Calculated properties

- manganese aluminate spinel: PBE+U G_iso 78.9 GPa, Young's modulus of a randomly oriented polycrystal 206 GPa, isotropic Poisson ratio ν 0.307, elastic constant C11 244 GPa, elastic constant C12 144 GPa, elastic constant C13 144 GPa; vs experimental value: shear modulus = 88.7 GPa (single crystal, Brillouin scattering), C11 = 271.3 GPa (single crystal, Brillouin scattering), C12 = 164.8 GPa (single crystal, Brillouin scattering)
- orthorhombic Rb2CuCl4 (rubidium tetrachlorocuprate) (Cmce): PBE+D3 G_iso 7.74 GPa, Young's modulus of a randomly oriented polycrystal 20.1 GPa, isotropic Poisson ratio ν 0.297, elastic constant C11 43.5 GPa, elastic constant C12 12.2 GPa, elastic constant C13 12.2 GPa
- rock-salt calcium selenide: vdW-DF-cx G_iso 35.4 GPa, Young's modulus of a randomly oriented polycrystal 86.4 GPa, isotropic Poisson ratio ν 0.220, elastic constant C11 120 GPa, elastic constant C12 17.0 GPa, elastic constant C13 17.0 GPa
- theta-CuAl2 (I4/mcm): rVV10 G_iso 36.9 GPa, Young's modulus of a randomly oriented polycrystal 98.2 GPa, isotropic Poisson ratio ν 0.332, elastic constant C11 168 GPa, elastic constant C12 67.7 GPa, elastic constant C13 55.0 GPa; vs experimental value: shear modulus = 41.4 GPa (4.2 K, ultrasonic pulse-echo), Young's modulus = 103 GPa, Poisson's ratio = 0.34
- γ-copper(I) bromide: LAK G_iso 11.3 GPa, Young's modulus of a randomly oriented polycrystal 31.2 GPa, isotropic Poisson ratio ν 0.385, elastic constant C11 54.7 GPa, elastic constant C12 40.5 GPa, elastic constant C13 40.5 GPa; vs experimental value: C11 = 43.5 GPa, C12 = 34.9 GPa
- cubic PtAs2 (platinum diarsenide) (Pa-3): vdW-DF3-opt2 G_iso 86.9 GPa, Young's modulus of a randomly oriented polycrystal 217 GPa, isotropic Poisson ratio ν 0.246, elastic constant C11 302 GPa, elastic constant C12 62.1 GPa, elastic constant C13 62.1 GPa
- Gd3Ga5O12 (Ia-3d): optB86b-vdW G_iso 79.4 GPa, Young's modulus of a randomly oriented polycrystal 205 GPa, isotropic Poisson ratio ν 0.290, elastic constant C11 263 GPa, elastic constant C12 112 GPa, elastic constant C13 112 GPa; vs experimental value: shear modulus = 88.3 GPa (garnet, 298 K, Hill average of single-crystal stiffnesses), Young's modulus = 225 GPa (garnet, single crystal), Poisson's ratio = 0.28 (garnet, single crystal, average from measured elastic constants, Brillouin scattering), C11 = 285 GPa (garnet, single crystal, 298 K), C12 = 114.9 GPa (garnet, single crystal, 293 K)
- pyrite-type nickel disulfide: PBE G_iso 50.4 GPa, Young's modulus of a randomly oriented polycrystal 129 GPa, isotropic Poisson ratio ν 0.274, elastic constant C11 152 GPa, elastic constant C12 66.5 GPa, elastic constant C13 66.5 GPa
- ZrSiO4 (I41/amd): r2SCAN+D4 G_iso 108 GPa, Young's modulus of a randomly oriented polycrystal 279 GPa, isotropic Poisson ratio ν 0.297, elastic constant C11 426 GPa, elastic constant C12 67.3 GPa, elastic constant C13 155 GPa; vs experimental value: shear modulus = 109 GPa (zircon, single crystal, 298 K, isotropic average, nonmetamict), Young's modulus = 165 GPa (zircon, ceramic, 298 K), Poisson's ratio = 0.25 (zircon, 298 K), C11 = 423 GPa (zircon), C12 = 69.7 GPa (zircon, single crystal, 298 K, nonmetamict), C13 = 154.2 GPa (zircon, single crystal, set ii of three)
- titanium silicon carbide MAX phase: r2SCAN+D4 G_iso 151 GPa, Young's modulus of a randomly oriented polycrystal 361 GPa, isotropic Poisson ratio ν 0.194, elastic constant C11 389 GPa, elastic constant C12 92.2 GPa, elastic constant C13 107 GPa; vs experimental value: shear modulus = 134 GPa (ceramic), Young's modulus = 320 GPa (312 MAX phase, ceramic, approximate), Poisson's ratio = 0.192
- Er (P63/mmc): rev-vdW-DF2 G_iso 30.1 GPa, Young's modulus of a randomly oriented polycrystal 74.2 GPa, isotropic Poisson ratio ν 0.233, elastic constant C11 84.6 GPa, elastic constant C12 25.1 GPa, elastic constant C13 26.0 GPa; vs experimental value: shear modulus = 28.3 GPa (hcp, 300 K), Young's modulus = 69.9 GPa (hcp, 300 K), Poisson's ratio = 0.237 (hcp), C11 = 86.34 GPa (hexagonal, single crystal, 298 K), C12 = 29.4 GPa (single crystal), C13 = 22.7 GPa (hcp, single crystal, 298 K)
- cubic NbFeSb (niobium iron antimonide) (F-43m): HSE06+D3 G_iso 105 GPa, Young's modulus of a randomly oriented polycrystal 270 GPa, isotropic Poisson ratio ν 0.288, elastic constant C11 409 GPa, elastic constant C12 114 GPa, elastic constant C13 114 GPa
- scheelite-type lithium gadolinium fluoride: LDA G_iso 31.3 GPa, Young's modulus of a randomly oriented polycrystal 84.5 GPa, isotropic Poisson ratio ν 0.349, elastic constant C11 125 GPa, elastic constant C12 65.2 GPa, elastic constant C13 74.2 GPa
- orthorhombic calcium zirconate (Pnma): LDA G_iso 94.0 GPa, Young's modulus of a randomly oriented polycrystal 239 GPa, isotropic Poisson ratio ν 0.270, elastic constant C11 328 GPa, elastic constant C12 97.1 GPa, elastic constant C13 130 GPa; vs experimental value: Young's modulus = 180 GPa (ceramic)
- A15 triniobium tin: vdW-DF3-opt2 G_iso 33.6 GPa, Young's modulus of a randomly oriented polycrystal 94.6 GPa, isotropic Poisson ratio ν 0.409, elastic constant C11 230 GPa, elastic constant C12 144 GPa, elastic constant C13 144 GPa; vs experimental value: Young's modulus = 130 GPa (A15, polycrystal, 300 K, reacted layer, about 1-2 at.% Cu, slightly Sn-poor, vibrating reed), C11 = 253.8 GPa (single crystal, 300 K, ultrasonic velocity), C12 = 112.4 GPa (single crystal, 300 K, 24.5 at.% Sn, ultrasonic)
- cubic Laves phase lanthanum dialuminide: vdW-DF3-opt2 G_iso 46.2 GPa, Young's modulus of a randomly oriented polycrystal 114 GPa, isotropic Poisson ratio ν 0.230, elastic constant C11 143 GPa, elastic constant C12 33.5 GPa, elastic constant C13 33.5 GPa; vs experimental value: C11 = 144 GPa
- orthorhombic Be4Si2O7(OH)2 (Cmc21): rev-vdW-DF2 G_iso 74.8 GPa, Young's modulus of a randomly oriented polycrystal 166 GPa, isotropic Poisson ratio ν 0.109, elastic constant C11 206 GPa, elastic constant C12 7.3 GPa, elastic constant C13 22.3 GPa
- dimorphite (As4S3) (Pnma): optB86b-vdW G_iso 5.96 GPa, Young's modulus of a randomly oriented polycrystal 15.1 GPa, isotropic Poisson ratio ν 0.263, elastic constant C11 18.1 GPa, elastic constant C12 7.5 GPa, elastic constant C13 6.7 GPa
- rock-salt BaS (Fm-3m): revPBE+D3 G_iso 24.8 GPa, Young's modulus of a randomly oriented polycrystal 62.4 GPa, isotropic Poisson ratio ν 0.260, elastic constant C11 101 GPa, elastic constant C12 14.3 GPa, elastic constant C13 14.3 GPa
- rock-salt HfN (Fm-3m): optB86b-vdW G_iso 160 GPa, Young's modulus of a randomly oriented polycrystal 404 GPa, isotropic Poisson ratio ν 0.264, elastic constant C11 626 GPa, elastic constant C12 114 GPa, elastic constant C13 114 GPa; vs experimental value: shear modulus = 174 GPa (rock salt), Young's modulus = 530 GPa (fcc), Poisson's ratio = 0.25 (cubic), C11 = 679 GPa (rock salt), C12 = 119 GPa (295 K, neutron scattering)
- inverse spinel cobalt ferrite (Imma): PBE+U G_iso 64.2 GPa, Young's modulus of a randomly oriented polycrystal 171 GPa, isotropic Poisson ratio ν 0.332; vs experimental value: CoFe2O4 (Fd-3m): Poisson's ratio = 0.307 (polycrystal, 95% dense, ultrasonic longitudinal and transverse speeds)
- HgIn2Te4 (I-42m): r2SCAN+rVV10 G_iso 15.0 GPa, Young's modulus of a randomly oriented polycrystal 38.6 GPa, isotropic Poisson ratio ν 0.288, elastic constant C11 43.4 GPa, elastic constant C12 28.7 GPa, elastic constant C13 22.3 GPa; vs experimental value: C11 = 43.1 GPa (defect stannite, single crystal, ultrasonic pulse superposition), C12 = 25.4 GPa (defect stannite, single crystal, 77 K or room temperature, ultrasonic pulse superposition), C13 = 21.8 GPa (defect stannite, single crystal, ultrasonic pulse superposition)
- zirconium nickel tin half-Heusler: vdW-DF2 G_iso 59.6 GPa, Young's modulus of a randomly oriented polycrystal 150 GPa, isotropic Poisson ratio ν 0.256, elastic constant C11 188 GPa, elastic constant C12 59.6 GPa, elastic constant C13 59.6 GPa; vs experimental value: shear modulus = 85 GPa (half-Heusler, isotropic polycrystal, printed as c44, RUS), Young's modulus = 187.7 GPa (half-Heusler, polycrystal, RUS), Poisson's ratio = 0.249 (half-Heusler, polycrystal, hot-pressed)
- hP12-WB2 (P63/mmc): r2SCANh G_iso 251 GPa, Young's modulus of a randomly oriented polycrystal 607 GPa, isotropic Poisson ratio ν 0.208, elastic constant C11 643 GPa, elastic constant C12 146 GPa, elastic constant C13 198 GPa
- β-silver iodide (P63mc): r2SCAN+rVV10 G_iso 3.98 GPa, Young's modulus of a randomly oriented polycrystal 11.5 GPa, isotropic Poisson ratio ν 0.440, elastic constant C11 37.1 GPa, elastic constant C12 30.0 GPa, elastic constant C13 28.0 GPa; vs experimental value: shear modulus = 4.4 GPa (β), Young's modulus = 12 GPa (β), Poisson's ratio = 0.4 (β), C11 = 29.3 GPa (wurtzite, 298 K), C12 = 21.3 GPa (β, single crystal, 298 K, constant electric field), C13 = 19.6 GPa (β, single crystal, 298 K, constant electric field)
- bismuthinite (bismuth(III) sulfide): optB86b-vdW G_iso 20.1 GPa, Young's modulus of a randomly oriented polycrystal 51.3 GPa, isotropic Poisson ratio ν 0.276, elastic constant C11 48.4 GPa, elastic constant C12 24.9 GPa, elastic constant C13 21.1 GPa; vs experimental value: Young's modulus = 41.5 GPa
- rock-salt YbSe (Fm-3m): rev-vdW-DF2 G_iso 42.2 GPa, Young's modulus of a randomly oriented polycrystal 101 GPa, isotropic Poisson ratio ν 0.199, elastic constant C11 150 GPa, elastic constant C12 8.7 GPa, elastic constant C13 8.7 GPa
- rhombohedral PdCrO2 (R-3m): PBE+U G_iso 66.5 GPa, Young's modulus of a randomly oriented polycrystal 176 GPa, isotropic Poisson ratio ν 0.325, elastic constant C11 228 GPa, elastic constant C12 93.7 GPa, elastic constant C13 121 GPa
- rhodochrosite (manganese carbonate): vdW-DF2 G_iso 40.9 GPa, Young's modulus of a randomly oriented polycrystal 107 GPa, isotropic Poisson ratio ν 0.311, elastic constant C11 183 GPa, elastic constant C12 78.4 GPa, elastic constant C13 61.1 GPa; vs experimental value: C11 = 224 GPa (Brillouin scattering), C12 = 93 GPa (Brillouin scattering), C13 = 76 GPa (Brillouin scattering)
- ammonium chloride phase III: r2SCAN0 G_iso 14.1 GPa, Young's modulus of a randomly oriented polycrystal 36.0 GPa, isotropic Poisson ratio ν 0.271, elastic constant C11 47.7 GPa, elastic constant C12 15.4 GPa, elastic constant C13 15.4 GPa
- rock-salt yttrium antimonide (Fm-3m): MS2 G_iso 37.0 GPa, Young's modulus of a randomly oriented polycrystal 92.5 GPa, isotropic Poisson ratio ν 0.250, elastic constant C11 156 GPa, elastic constant C12 14.6 GPa, elastic constant C13 14.6 GPa
- monoclinic NaCrSi2O6 (C2/c): LAK G_iso 81.8 GPa, Young's modulus of a randomly oriented polycrystal 205 GPa, isotropic Poisson ratio ν 0.251, elastic constant C11 237 GPa, elastic constant C12 97.2 GPa, elastic constant C13 61.5 GPa